Simulation summary

[MACE-MPA-0+D3(BJ) (machine-learned potential)] 2H-WSe2 (space group P63/mmc) (remark: without LO-TO splitting): top zone-centre optical mode = 298 cm-1; vs experimental value: highest zone-centre phonon = 310 cm⁻¹ (resonant Raman scattering)
[DFT (PBEsol)] Cu (space group Fm-3m): bulk modulus B0 = 165 GPa; vs experimental value: bulk modulus = 140 GPa (fcc)
[AM05] Ti₂CN (space group Pmm2, no. 25) (remark: doubtful: it includes the strain energy of another functional's geometry): formation energy per atom = -1.38 eV/atom
[DFT (PBE)] ScPb2NbO6 (space group Pmm2): formation energy per atom = -2.26 eV/atom
[DFT (PBEsol)] Fe₂PtNi (space group P2/m, no. 10), uniaxial [010] strain of +1.5%: N(E) within ~0.2 eV of EF = 0.934 states/eV per atom, spin polarization near EF = -60.23 %, largest on-site spin moment = 2.811 Bohr magnetons
[PET-OMAD-S (machine-learned potential)] Al₅BN₆ (space group R3, no. 146), (0001) biaxial strain, ε = -0.5%: volume = 9.5 Å^3/atom
[SCAN] SrPb2Si2 (space group P-3m1): formation energy per atom = -0.01 eV/atom
[r2SCAN meta-GGA] ZrTi₃O₈ (space group C222, no. 21), +3.6% shear, axes [100] and [010] (remark: doubtful: the cells may differ in a second way, such as a distortion that only some of them made, so their differences needn't come from the stated change): directional harmonic mean hole mass ⟨1/mh*⟩⁻¹ = 2.624 m₀
[r²SCAN+D3(BJ)] NbPtSe₄ (space group P2/m, no. 10), at 8 GPa: N(E) within ~0.2 eV of EF = 0.596 states/eV per atom
[DFT (PBE)] AlB₂N₃ (space group Cm, no. 8): computed min. direct gap = 3.285 eV
[PET-OMat-S+D3(BJ) (machine-learned potential)] K₃TaNb₂O₉ (space group Cmmm, no. 65), uniaxial [010] strain of -0.5%: volume = 13.0 Å^3/atom
[SCAN] SrMnBi₂ (space group P4/nmm, no. 129): magnetic moment = 0.00 μB per atom
[r2SCAN meta-GGA] ScTeCl, nanosheet, with the lattice vectors of GaTeCl: conduction band minimum below the vacuum level = 5.20 eV
[DFT-LDA] L12 Ni3Pt (space group Pm-3m): volume = 11.3 Å^3/atom
[DFT (PBEsol)] Fe₂Pd (space group P3̄m1, no. 164), with the lattice vectors of Fe₂Ni: N(E) within ~0.2 eV of EF = 1.311 states/eV per atom, mean Fermi velocity ⟨vF⟩ = 3.310 10⁵ m/s, spin polarization near EF = 19.65 %, largest on-site spin moment = 0.560 Bohr magnetons
[PET-MAD-S 1.6+D3(BJ) (machine-learned potential)] Tl₂Ga₂Se₃Te (space group P3m1, no. 156), uniaxial [112̄0] strain of -1.2%: volume = 28.4 Å^3/atom
[DFT (PBEsol)] MgZnO₂ (space group Cm, no. 8), at 3 GPa: lattice constant a = 11.60 angstrom, b lattice parameter = 3.249 angstrom, lattice parameter c = 5.571 angstrom, mass per unit volume = 4.367 g cm⁻³, average nearest-neighbor distance ⟨dNN⟩ = 1.952 angstrom, smallest first-neighbour distance of zinc = 1.947 angstrom
[r2SCAN meta-GGA] PtPd₂NiGe₄ (space group Pm, no. 6), (001) biaxial strain, ε = -3%: N(E) within ~0.2 eV of EF = 0.330 states/eV per atom, strain energy per atom = 19.68 meV atom⁻¹, mean in-plane stress (negative in compression) = -6.904 GPa
[DFT-LDA] CsRbSc₂Se₄ (space group C2/m, no. 12), uniaxial [001] strain of -1.5% (remark: doubtful): me* = 0.60 m₀
[rev-vdW-DF2] TiMoS2Te2 (space group P-6m2), +0.5% biaxial strain in the (0001) plane: lattice constant a = 3.324 angstrom, lattice parameter c = 13.55 angstrom, mass per unit volume = 5.929 g cm⁻³, average nearest-neighbor distance ⟨dNN⟩ = 2.610 angstrom, smallest first-neighbour distance of tellurium = 2.773 angstrom, distance from Te to its farthest first-shell neighbor = 2.773 angstrom
[r2SCAN meta-GGA] beta-ZrNCl, (0001) biaxial strain, ε = -1.5%: me* = 0.77 m₀
[SCAN] Al6MoO12 (space group R-3), +3.38% shear strain between [11-20] and [1-100] (remark: doubtful): directional harmonic mean hole mass ⟨1/mh*⟩⁻¹ = 1.007 m₀
[SevenNet-l3i5 (machine-learned potential)] W₄Ag₃ (space group Fmm2, no. 42): volume = 16.8 Å^3/atom
[DFT (PBEsol)] ZrSe₂, nanosheet, -1.2% uniaxial strain along the shortest lattice vector: average nearest-neighbor distance ⟨dNN⟩ = 2.668 angstrom, thickness d from the bottommost to the topmost atom = 3.174 angstrom, smallest first-neighbour distance of zirconium = 2.668 angstrom, distance from Zr to its farthest first-shell neighbor = 2.677 angstrom, in-plane lateral strain = 0.244 %